| Formula | Symmetry | System | Theory | Remark | Result | experimental value |
|---|---|---|---|---|---|---|
| ScTa3S6 | P6322, No. 182 | temperature: 300 | r²SCAN | - | lattice thermal conductivity along c at 300 K by the Boltzmann equation in r2SCAN 8.43 W/(m K) | - |
| GaAl2BO6 | Pnma, No. 62 | - | r²SCAN | - | calculated band gap 5.13 eV | - |
| AgAuI2 | Ibam, No. 72 | - | HSEsol, of the electrons alone, at long wavelengths | - | birefringence 0.307; refractive index 2.105 | - |
| ordered Hg0.75Zn0.25S | I-42m, No. 121 | temperature: 600, bands: hse06, carriers: electrons, doping: 19 | AMSET without the carriers' screening of phonons (r²SCAN's bands fitted to HSE06's, with spin-orbit coupling) | - | mobility of electrons at 600 K by AMSET 136 cm²/(V s); mobility of electrons at 600 K by AMSET along the second-best axis 135 cm²/(V s); share of polar phonons in the pure crystal's scattering of electrons at 600 K 96 %; rate at which polar phonons scatter electrons in the pure crystal at 600 K 99.6 per ps; mobility with 10¹⁹ electrons per cm³ at 600 K by AMSET 109 cm²/(V s); conductivity with 10¹⁹ electrons per cm³ at 600 K by AMSET 174 S/cm | - |
| Nd7Mo7O30 | R-3, No. 148 | temperature: 300 | r²SCAN+U | without scattering by spins | lattice thermal conductivity in its best direction at 300 K by the Boltzmann equation in r2SCAN+U 1.84 W/(m K); mean lattice thermal conductivity with one isotope of each element at 300 K by the Boltzmann equation in r2SCAN+U 1.81 W/(m K); lattice thermal conductivity along a at 300 K by the Boltzmann equation in r2SCAN+U 1.79 W/(m K); lattice thermal conductivity along b at 300 K by the Boltzmann equation in r2SCAN+U 1.79 W/(m K); lattice thermal conductivity along c at 300 K by the Boltzmann equation in r2SCAN+U 1.84 W/(m K) | - |
| orthorhombic iron disilicide | - | - | phonons at Γ and the response to a field (r²SCAN) | - | static permittivity, as AMSET was given it 39.2; polar phonon's effective energy 57 meV | - |
| LaSiSb | Cmcm, No. 63 | - | r²SCAN | - | shear modulus 44 GPa; Young's modulus 109 GPa | - |
| Li2Ag4Te3 | P-3m1 | (01-12) surface | r²SCAN+D4 | - | surface energy 0.33 J/m² | - |
| bismuthinite (bismuth trisulfide) | - | carriers: electrons | HSE06 with spin-orbit coupling where it matters | - | electron effective mass 0.66 electron masses | electron mass = 0.76 m_e (polycrystal, 3.4e+19 carriers per cm³, 295 K) |
| TiMo2C2(001) surface | Cmcm, No. 63 | - | r²SCAN | - | work function 3.61 eV | - |
| Lu3AsSeS | Imm2 | wavelength: 633, thickness: 10 | r²SCAN | - | least plasma energy over polarisations 4.58 eV; ratio of the second-greatest to the greatest of the three principal plasma energies 0.94; width of the clear window above the lowest plasmon 0.00 eV; reflectance at 633 nm 40 %; plasmonic quality −ε1/ε2 at 633 nm 0.67; lightness L* 47 | - |
| Ag2AuTaTe4 | P-42m, No. 111 | temperature: 600, bands: hse06, carriers: holes, doping: 19 | AMSET without the carriers' screening of phonons (r²SCAN's bands fitted to HSE06's, with spin-orbit coupling) | - | Seebeck coefficient with 10¹⁹ holes per cm³ at 600 K by AMSET 317 μV/K; peak power factor with holes at 600 K by AMSET 18.0 μW/(cm K²); peak power factor with holes at 600 K by AMSET along the best axis 23.5 μW/(cm K²); ratio of the best axis's peak power factor with holes at 600 K by AMSET to the worst axis's at that doping 1.6; peak figure of merit with holes at 600 K for an assumed lattice 0.67 | - |
| Sr2Pb(111) surface | Fm-3m, No. 225 | - | r²SCAN | - | surface energy 0.40 J/m² | - |
| VWSi4N8 | Pmma, No. 51 | - | r²SCAN | - | largest atomic moment 0.57 μB; magnetisation 0.00 T; lead of parallel spins over the best other order -10 meV per magnetic atom | - |
| Na2CaTa2Nb2O8 | Amm2, No. 38 | - | r²SCAN | - | density 7.25 g/cm³; energy above competing phases 55 meV/atom; cohesive energy 6.33 eV/atom | - |
| MnGeO4 | Cmmm, No. 65 | temperature: 300 | Boltzmann equation in r²SCAN | - | mean width of the phonons, as a share of their frequency, at 300 K by the Boltzmann equation in r2SCAN 0.79 %; share of the lattice thermal conductivity that is tunnelling between modes at 300 K by the Boltzmann equation in r2SCAN 0.71 % | - |